DFT (LDA) run on Na2OSb2Ti2 (space group I4/mmm, tetragonal) finished: net magnetic moment μ = 0.00 μ_B/atom
PET-MAD-S 1.6 (machine-learned potential) run on LaYN2 (space group P4/mmm) finished: V/N = 16.5 Å^3/atom
DFT-PBEsol run on CaZrTa2O8 (space group C2), -1% biaxial strain in the (100) plane finished: lattice parameter along the a axis = 6.818 Å, b = 10.62 Å, cell parameter along the c axis = 4.944 Å, density ρ = 7.521 g/cc, average distance from each atom to its closest neighbor = 1.958 Å, d_min(Zr–first shell) = 2.141 Å
PET-OMAD-S+D3(BJ) (machine-learned potential) run on kochkarite (Bi4PbTe7), +2.4% uniaxial deformation along [11-20] finished: V/N = 31.7 Å^3/atom
PET-OMat-S (machine-learned potential) run on O8P2Zn3 (space group C2/c, monoclinic) finished: V/N = 13.7 Å^3/atom [experiment: volume = 12.80 Å³/atom (diffraction)]
DFT-PBE run on SSeZr, two-dimensional crystal, cell parameters taken from PtSSe finished: average distance from each atom to its closest neighbor = 2.597 Å, vertical distance between the top and bottom atoms = 3.096 Å, ⟨dNN⟩ (Zr site, 6-fold coordination) = 2.621 Å
DFT-PBEsol run on Cu2TiPd (space group P4/mmm), on the lattice of Cu2ZrPd finished: average distance from each atom to its closest neighbor = 2.683 Å, ⟨dNN⟩ (Ti site, 14-fold coordination) = 2.860 Å
DFT-PBEsol run on CaCdO4Zn2 (space group Amm2, orthorhombic), biaxial ε∥ = +3%, (010) plane finished: lattice parameter along the a axis = 3.537 Å, b = 7.609 Å, cell parameter along the c axis = 8.917 Å, density ρ = 4.805 g/cc, average distance from each atom to its closest neighbor = 2.045 Å, d_min(Zn–first shell) = 1.989 Å